SrPtWO6 (P312) was studied in DFT (LDA), where its mean atomic volume equals 14 A^3/atom.
Within DFT-PBEsol, tetragonal As3 S1 Ti2 (P4mm) is found to have a lowest q = 0 optical phonon frequency ν_opt (minus sign if imaginary) of 104.8 cm⁻¹, a ρ_ab (phonon-limited, 300 K) of 31.54 micro-ohm cm, a phonon-limited electrical resistivity ρ_c at 300 K of 364.0 micro-ohm cm, a λ of 0.451 and a 300 K electron mean free path of 5.173 nm.
Within LDA+SOC, hexagonal calcium monotelluride (P63/mmc) is found to have a mean atomic volume of 30 A^3/atom. Experiment gives CaTe (Fm-3m) a volume of 31.93 Å³/atom (diffraction).
Within DFT (LDA), cubic zirconium monogermanide (Fm-3m) is found to have a mean atomic volume of 19 A^3/atom.
Within B3LYP+SOC, monoclinic Au2 Hg1 S2 Se2 Si1 (C2) (in the unit cell of Ag2HgSiS2Se2) is found to have a calculated minimum direct band gap of 2.503 eV.
Within WC, Ba2SnMnO6 (Fm-3m) (remark: not the ground state) is found to have a calculated energy gap of 0.0 eV.
Within hybrid DFT (HSE06), In2GaAl2Sb5 (R3m) (at 1 GPa) is found to have a calculated energy gap of 0.6 eV.
NaLiAgAs (F-43m) was studied in DFT (LDA), where its mean atomic volume equals 17 A^3/atom.
Within DFT-PBEsol, palmierite-type Ba3Nb2O8 (-0.8% equibiaxial strain in (0001)) is found to have a lowest q = 0 optical phonon frequency ν_opt (minus sign if imaginary) of -57.08 cm⁻¹, a ⟨ε_∞⟩ of 3.915, a direction-averaged n(0) of 1.979 and a n_e − n_o of 0.033.
half-Heusler NbIrGe was studied in PBE0+SOC (remark: without LO-TO splitting), where its highest optical phonon frequency at Γ equals 226 cm⁻¹.
Within DFT-PBEsol, tetragonal Ga1 Ge1 Na1 S4 (I-4) is found to have a bulk modulus of 25 GPa.
trigonal Bi2 Hf3 Nb1 P2 (P3m1) was studied in PET-OMAD-S (machine-learned potential), where its formation energy per atom equals -0.8 eV atom⁻¹.
Within vdW-DF-cx, CsMg4PAs2 (P4/mmm) (remark: without LO-TO splitting) is found to have a highest optical phonon frequency at Γ of 327 cm⁻¹.
Within DFT (LDA), D022 TaNi3 (I4/mmm) is found to have a formation energy per atom of -0.4 eV atom⁻¹.
Within DFT-PBEsol, rhombohedral Cu2 La1 Pt1 (R3m) is found to have a Debye temperature (elastic) of 230.9 K.
Rb2ZnF6 (Fm-3m) was studied in DFT (r2SCAN) (remark: without LO-TO splitting), where its highest optical phonon frequency at Γ equals 498 cm⁻¹.
tetragonal Cs5 Cu1 O2 Te1 (P4/mmm) (at 1 GPa) was studied in r2SCAN+D3(BJ)-ATM (remark: without LO-TO splitting), where its highest optical phonon frequency at Γ equals 632 cm⁻¹.
rhombohedral Ca1 Cd2 Te4 Zn1 (R3m) was studied in SG4, where its direction-averaged hole mass m_h (harmonic mean) equals 0.395 m0.
Within hybrid DFT (HSE06), chalcopyrite copper thiogallate (I-42d) is found to have a formation energy per atom of -0.7 eV atom⁻¹.
cubic Pb5 Sn3 (P-43m) was studied in hybrid DFT (HSE06), where its formation energy per atom equals 0.2 eV atom⁻¹.
rhombohedral LaAlO3 (R-3c) was studied in hybrid DFT (HSE06), where its calculated energy gap equals 5.3 eV. In experiments on it, the band gap is 5.6 eV (single crystal, optical measurement).
rhombohedral Ge9 Si1 (R3m) was studied in hybrid DFT (HSE06), where its formation energy per atom equals 0.0 eV atom⁻¹.
tetragonal Rh3 Ti1 Zr2 (P4/mmm) was studied in DFT-PBEsol, where its lowest q = 0 optical phonon frequency ν_opt (minus sign if imaginary) equals 68.27 cm⁻¹.
Within HISS+SOC, orthorhombic Al1 F4 Ga2 In1 O4 (Amm2) (remark: doubtful) is found to have a direction-averaged hole mass m_h (harmonic mean) of 2.808 m0.
Ti2CoAl3 (R-3m) (at 2 GPa) was studied in DFT (LDA), where its mean density of states in a window of roughly ±0.2 eV centred on E_F equals 1.052 states/eV per atom.
hexagonal Al2 As1 Ti6 (P-62m) was studied in PET-OMAD-S (machine-learned potential), where its formation energy per atom equals -0.5 eV atom⁻¹.
OsPd5 (Cmmm) was studied in DFT-PBEsol, where its Debye temperature (elastic) equals 359.3 K.
Within DFT (r2SCAN), rhombohedral Al1 Ga2 In1 O6 (R-3) is found to have a unit cell dimension a of 5.162 Å, a unit cell dimension c of 13.64 Å, a density of 5.971 g/cm³, an average nearest-neighbor distance ⟨d_NN⟩ of 1.927 Å, a shortest bond length from O to its first coordination sphere of 1.899 Å and a maximum first-shell bond length around oxygen of 2.177 Å.
Within DFT (r2SCAN), TiMo5Al2C4 (P3m1) is found to have a density of 7.030 g/cm³, an average nearest-neighbor distance ⟨d_NN⟩ of 2.222 Å, a unit cell dimension a of 3.033 Å, a unit cell dimension c of 18.67 Å and an avg. 1NN shell distance (Mo site) of 2.150 Å.
Within DFT (r2SCAN), orthorhombic In4 S4 Se1 Te1 (Imm2) is found to have an average nearest-neighbor distance around Se (CN = 2) of 2.535 Å.
rhombohedral Al1 In1 N2 (R-3m) was studied in DFT (r2SCAN), where its mean atomic volume equals 10 A^3/atom.
Within DFT-PBEsol, tetragonal In2 N4 Sc1 Y1 (P4mm) (+1% equibiaxial strain in (001)) (remark: without LO-TO splitting) is found to have a highest optical phonon frequency at Γ of 618 cm⁻¹.